First-principles data

Si (Ia-3) | SCC-DFTB (tight binding) | speed of sound (shear waves, polycrystal): 4.807 km s⁻¹ | elastic-constant Debye temperature TD: 601.1 K [lab value: Debye temperature 517 K (polycrystal, calorimetric, low-temperature heat capacity); Si (Fd-3m): transverse speed of sound 5.34 km/s]
TiSrO3 (Pm-3m, #221), same cell size and shape as SrMnO3 | PBEsol | Poisson's ratio (Hill): 0.264 | longitudinal wave velocity of the polycrystalline aggregate: 9.044 km s⁻¹ | speed of sound (shear waves, polycrystal): 5.120 km s⁻¹ | elastic-constant Debye temperature TD: 764.8 K [lab value: TiSrO3 (perovskite, Pm-3m): transverse speed of sound 4.77 km/s (isotropic aggregate); unstrained TiSrO3 (Pm-3m): Poisson's ratio 0.23, Debye temperature 490 K; unstrained TiSrO3 (perovskite, Pm-3m): longitudinal speed of sound 8.029 km/s (298 K, Hill average of single-crystal elastic constants, ultrasonic pulse)]
Cu2AgMn6O12 (P-3, #147) | PBE+U | unit-cell parameter a: 9.327 Å | unit-cell edge length c: 2.925 Å
Hg2CdTe3 (Imm2, #44), +1.2% (001) biaxial strain | LDA | total energy per atom referenced to zero strain: 1.169 meV/atom | half-trace of the in-plane stress tensor (compression negative): 0.469 GPa
Sn2ZnMgO6 (R3, #146) | PBEsol | hole effective mass mh* harmonically averaged over directions: 2.131 m₀
GdYSi4 (I-4m2) | r²SCAN (remark: doubtful: it includes the strain energy of another functional's geometry) | formation energy from the elements: -0.57 eV atom⁻¹
Sn2Ti4CN (P-3m1, #164) | PBEsol | unit-cell parameter a: 3.132 Å | unit-cell edge length c: 13.48 Å | calculated density: 6.592 g/cm3 | mean NN distance: 2.309 Å
InGaAl2Sb4 (R3m) | SevenNet-l3i5 (machine-learned potential) | bulk modulus B: 38 GPa